Simulation summary

r2SCAN+rVV10 run on 1T'-tungsten ditelluride (P2_1/m, #11), free-standing 2D crystal, 1L finished: vacuum work function = 4.65 eV [measured: WTe2 (Pmn21): work function 4.9 eV ((001) face, laser ARPES)]
r2SCAN+rVV10 run on MoCr4 (I4/m), (100) surface, 9.7 Å film finished: vacuum work function = 4.46 eV
WC run on B2 RhGa(110) slab, 10.6 Å thick layer finished: vacuum work function = 4.92 eV
r2SCAN+SOC run on Y4CuZn2Ga(11-20) slab (R-3m, #166), 12.4 Å thick layer finished: vacuum work function = 3.58 eV
optPBE-vdW run on RuCo2Ni2(100) slab (C2/m, #12), 10.8 Å thick layer finished: vacuum work function = 5.09 eV
HSEsol run on Hf2Co2In, (100) thin film, with a thickness of about 7 Å, orientation given in the ordered crystal's own axes finished: vacuum work function = 3.64 eV
PBEsol run on Au4InSi(100) slab (P-1, #2), 13.4 Å thick layer (remark: doubtful: the cells may differ in a second way, such as a distortion that only some of them made, so their differences needn't come from the stated change) finished: vacuum work function = 4.57 eV
r2SCAN+D3(BJ) run on V4Rh5 (I4/mmm), (110) surface, 11.3 Å film finished: vacuum work function = 4.64 eV
PBEsol run on Pd2Au (C2/c), (001) surface, 9.2 Å film finished: vacuum work function = 5.48 eV
HSE06 run on Nb8Ru(101) slab (I4/mmm, #139), 6.1 Å thick layer finished: vacuum work function = 3.62 eV
r2SCAN+SOC run on Zn2InAl2(100) slab (I4/mmm, #139), 7.9 Å thick layer finished: vacuum work function = 4.48 eV
HSE06 run on Zr3Fe2Rh, (110) thin film, approx. thickness: 9 Å, orientation: {110} (parent cubic basis) (remark: doubtful) finished: vacuum work function = 4.00 eV
LDA run on SrAu3Sn2(100) slab (C2/m, #12), 8.3 Å thick layer finished: vacuum work function = 3.96 eV
HSE06 run on HfTi4C2N3 (C2/m), (001) surface, 9.7 Å film finished: vacuum work function = 3.67 eV
HSE06 run on Rh4NiIn5(110) slab (P4/mmm, #123), 4.4 Å thick layer finished: vacuum work function = 4.43 eV
r2SCAN run on TiTaWAl, (110) thin film, t ≈ 12 Å, outermost Al atoms replaced with Ag finished: vacuum work function = 4.70 eV